First-principles data

## Sb2SeTe2 in R3m, sheet, 2 layers
optB88-vdW results
remark: doubtful
ionisation energy: 4.7 eV

## TiSi4C5 in R3m
r2SCAN meta-GGA results
calculated largest energy gap near the Fermi level: 1.100 eV
calculated occupied-unoccupied gap: 1.100 eV

## orthorhombic tridymite (SiO₂) in C222₁, (110) face, 13.1 Å film
r2SCAN+D3(BJ) results
electron affinity: 4.6 eV
observed: SiO2 (amorphous): electron affinity = 0.9 eV (300 K, approximate)

## tetragonal CoCu₃ in P4/mmm
GGA-PBEsol results
N(E) within ~0.2 eV of EF: 0.731 states/eV per atom
mean Fermi velocity ⟨vF⟩: 3.746 10⁵ m/s
spin polarization P close to the Fermi level: -57.66 %
maximum atom-resolved spin moment: 1.618 μB

## monoclinic BaNi₂As₂ in C2/m, (001) face, 7.9 Å film
GGA-PBE results
nearest-neighbor distance averaged over all atoms: 2.515 Å
extent of the slab's atomic coordinates along the surface normal: 6.770 Å
smallest interatomic separation: 2.308 Å

## orthorhombic FeCoNi in Imm2
EAM (force field) results
incompressibility: 155 GPa
observed: FeCoNi (alloy, Fm-3m): bulk modulus = 177 GPa (from single-crystal sound velocities)

## orthorhombic ordered Si₀.₅Ge₀.₅O₂ in C222₁
GGA-PBE results
low-frequency dielectric constant: 5

## orthorhombic Si₃GeSn₂ in Imm2, (100) face, 8.3 Å film, hydrogen-capped
HSE06 hybrid DFT results
electron affinity: 3.4 eV

## monoclinic ordered Sn₀.₅Ge₀.₅O₂ in P2₁/c
SCAN results
remark: doubtful: it includes the strain energy of another functional's geometry
enthalpy of formation: -1.9 eV/atom

## hexagonal Hf₂S in P6₃/mmc, Oᵢ⁰ defect, 24-atom cell
GGA-PBE results
N(E) within ~0.4 eV of EF: 0.426 states/eV per atom

## rock-salt NaCl
MACE-MPA-0 (machine-learned potential) results
polycrystalline longitudinal sound velocity: 4.347 km s⁻¹
transverse elastic wave velocity in the polycrystal: 2.588 km s⁻¹
Debye temperature (elastic): 298.6 K
observed: longitudinal speed of sound = 4.6 km/s (halite), transverse speed of sound = 2630 m/s (halite), Debye temperature = 320 K (from elastic constants)

## trigonal ZrTa₅C₆ in P-3m1, V_{C}⁰ defect (site 2 of 3), 36-atom cell, from the pure elements
GGA-PBE results
energy of formation: 0.2 eV